DFT results

## HfSiC2 [#160], (11-20)-oriented surface, 4.9 Å film
DFT (PBEsol) results
remark: doubtful: the gap is so narrow that the bands may be crossed or inverted
calculated energy gap: 0.1 eV

## cubic perovskite CsHgF3
WC results
calculated energy gap: 0.7 eV

## rock-salt TlBr [Fm-3m]
DFT (PBE) results
calculated energy gap: 2.0 eV
measured: TlBr (Pm-3m): band gap 2.8 eV

## CsKSe [#216]
AM05 results
calculated energy gap: 2.0 eV

## B3P2As [I-4m2]
HSE06@PBE results
calculated energy gap: 1.8 eV

## Ga2NP [#156]
DFT (PBE) results
calculated energy gap: 0.0 eV

## Ga2SeS [#12], freestanding sheet, 1 layer
HSE06@PBE results
calculated energy gap: 3.1 eV

## In2TeSe [#8], freestanding sheet, 2 layers
r2SCAN+D3(BJ) results
calculated energy gap: 1.3 eV

## β-gallium(II) sulfide
HSE06@PBE results
calculated energy gap: 2.3 eV
measured: band gap 2.53 eV (beta polytype, hexagonal, 300 K, photomodulated reflectance)

## Cs4HfZrBr12 [R-3m]
HSE06@PBE results
calculated energy gap: 4.3 eV

## HfWN2 [#187]
vdW-DF-C09 results
calculated energy gap: 0.0 eV

## YTaO4 (yttrium tantalate) [#4]
PW91 results
calculated energy gap: 3.1 eV
measured: YTaO4 (phase not stated): optical gap 5.0 eV (luminescence excitation spectrum)

## KNa2SbS4 [I-42m]
PBE0@PBE results
calculated energy gap: 3.9 eV

## PtSe2 (platinum diselenide), freestanding sheet
PW91 results
remark: doubtful: the k-points may have missed a band edge, or a crossing of bands
calculated energy gap: 1.4 eV

## RhAl3 [P4/mmm], (110) surface, 8.0 Å film
WC results
calculated energy gap: 0.0 eV

## GaP (gallium phosphide), (110) thin film, about 8 Å thick, with As for the outermost P
vdW-DF-C09 results
calculated energy gap: 1.0 eV

## In2GaSb2As [Imm2], (010) surface, 13.3 Å film
HSEsol results
calculated energy gap: 0.6 eV

## LaAlH6 [#166], (11-20)-oriented surface, 16.1 Å film
DFT (PBE) results
calculated energy gap: 2.3 eV

## BaH2 [Pnma], (010) surface, 10.3 Å film
PBE0 results
calculated energy gap: 4.0 eV

## Be4Te3Se [#215]
GW (G₀W₀@PBE) results
calculated energy gap: 2.7 eV

## ε-FeSi [P213]
DFT (PBE) results
calculated energy gap: 0.1 eV
measured: band gap 0.05 eV (B20 (ε))

## K3P (potassium phosphide) [#194], (0001)-oriented surface, 10.1 Å film
hybrid DFT (HSE06) results
calculated energy gap: 0.7 eV

## OsSbSe [#14]
HSEsol results
calculated energy gap: 1.8 eV

## MgGa2SnN4 [#6]
DFT (PBEsol) results
calculated energy gap: 0.9 eV

## AuInTe2 [#160]
DFT (PBEsol) results
calculated energy gap: 0.0 eV

## orthorhombic perovskite calcium manganite, (100)-oriented surface, 5.4 Å film
DFT (LDA) results
remark: not the ground state
calculated energy gap: 0.7 eV
measured: bulk CaMnO3 (Pnma): band gap 1.55 eV (onset of optical conductivity)

## W3S5Se [#8], freestanding sheet, 2 layers
DFT (LDA) results
calculated energy gap: 1.3 eV

## In3P2Sb [#44], (100)-oriented surface, 8.7 Å film
PBE+D4 results
calculated energy gap: 1.1 eV

## SnGe4Si [#156], (11-20)-oriented surface, 8.3 Å film, hydrogen-capped
hybrid DFT (HSE06) results
calculated energy gap: 1.5 eV

## Li2AuGa [F-43m], (110) surface, 8.7 Å film
DFT (PBEsol) results
calculated energy gap: 0.0 eV

## wurtzite SnC [P63mc]
HSE06@PBE results
calculated energy gap: 1.7 eV

## theta-aluminum oxide, (100)-oriented surface, 5.7 Å film
DFT (PBEsol) results
calculated energy gap: 4.3 eV
measured: bulk Al2O3 (θ, C2/m): band gap 7.4 eV